Calculated properties

compound, space group, case, functional, remark, result, measured
Ta₃NbC₄, "P2/c, No. 13", -, AM05, -, D(E) averaged from about 0.4 eV below to about 0.4 eV above E_F 0.317 states/eV per atom; E − E(I4/mmm ordering) -1.836 meV per atom, -
Co₂Au₃In₃, "P3m1, No. 156", uniaxially strained by -3% along [0001], rVV10, -, total magnetic moment per atom 0.37 μ_B/atom, -
Si₃Ge₇, "R3m, No. 160", -, PET-OMAD-S (machine-learned potential), -, lowest ω_opt(Γ) (< 0 if imaginary) 45.96 cm^-1, -
NaMgAlSe₃, "C2/c, No. 15", -, DFT (PBEsol), -, average volume per atom 23.6 Å³ per atom, -
SnZrNb2S8, P3m1, -, PBE+D3(BJ), -, D(E) averaged from about 0.4 eV below to about 0.4 eV above E_F 0.342 states/eV per atom, -
Ge5Si, P3m1, -, LAK, -, average volume per atom 23.5 Å³ per atom, -
V₂N (divanadium nitride), "I4₁/amd, No. 141", -, MACE-MPA-0 (machine-learned potential), -, average volume per atom 10.7 Å³ per atom, -
ScIn₃O₆, "R3, No. 146", -, WC, -, electron effective mass m* 0.25 m0, -
TiWCN, P3, at 5 GPa, DFT (PBE), -, average volume per atom 10.7 Å³ per atom, -
CeCu₂Ge₂, "I4/mmm, No. 139", -, r2SCAN meta-GGA, -, maximum site-projected spin moment 0.745 μ_B, "ordered moment = 1.04 μB (tetragonal, single crystal, for Ce, 1.5 K, neutron diffraction)"
SnGeSi4O12, C2, -2.4% biaxial strain in the (001) plane, SevenNet-l3i5 (machine-learned potential), -, average volume per atom 13.6 Å³ per atom, -
Hf₂TiMoSi₄, "Pm, No. 6", "under biaxial strain of +2% in the (001) plane, other dimensions fixed", WC, -, D(E) averaged from about 0.2 eV below to about 0.2 eV above E_F 0.596 states/eV per atom, -
diamond cubic tin, -, -, PBE+SOC, -, average volume per atom 37.3 Å³ per atom, volume = 34.19 Å³/atom (diffraction)
SrPbTi2O6, Pmm2, +0.8% biaxial strain in the (100) plane, MACE-MPA-0 (machine-learned potential), -, average volume per atom 13.0 Å³ per atom, -
BiSc₅Se₂Te₇, -, two-dimensional crystal, r2SCAN meta-GGA, -, mean nearest-neighbour distance 2.830 Å; thickness excluding van der Waals radii 7.172 Å; lattice parameter a 4.118 Å; lattice parameter b 21.53 Å; ⟨d⟩ from the Sc site to its 6 NNs 2.905 Å, -
Bi₂Te₃ (bismuth telluride), -, two-dimensional crystal, PBE+D4, -, EA 4.36 eV, -
VMoSe₄, "P6̄m2, No. 187", -, rev-vdW-DF2, -, maximum site-projected spin moment 0.839 μ_B, -
ScTaPd₆, "P4/mmm, No. 123", "ε = +3% along [110], all other strain components zero", DFT (PBEsol), doubtful, D(E) averaged from about 0.2 eV below to about 0.2 eV above E_F 0.256 states/eV per atom, -
BaSrRu₂O₆, "Amm2, No. 38", -, DFT (PBEsol), -, total magnetic moment per atom 0.00 μ_B/atom, -
Ti₆VSiC₄, "P6̄m2, No. 187", -, DFT-LDA, doubtful: it includes the strain energy of another functional's geometry, formation enthalpy -0.73 eV atom⁻¹, -
CdI2-type iron(II) bromide, -, uniaxially strained by -1% along [112̄0], DFT-LDA, -, average volume per atom 22.1 Å³ per atom, "unstrained FeBr2 (P-3m1): volume = 25.63 Å³/atom (293 K, diffraction)"
B₂NP, "P3̄m1, No. 164", at 1 gigapascals, rVV10, -, lattice parameter a 2.633 Å; unit cell dimension c 14.31 Å; ρ 2.576 g cm⁻³; mean nearest-neighbour distance 1.663 Å; minimum distance from N to its nearest neighbors 1.520 Å; longest N–X distance (X = first-shell neighbor) 1.520 Å, -
Sn₃SiO₈, "Pmmm, No. 47", -, rigid-ion Morse (force field), -, average volume per atom 11.1 Å³ per atom, -
FeNbAs₂Cl₂, "P6̄m2, No. 187", spin polarization neglected, PBE+D3(BJ), -, average volume per atom 17.9 Å³ per atom, -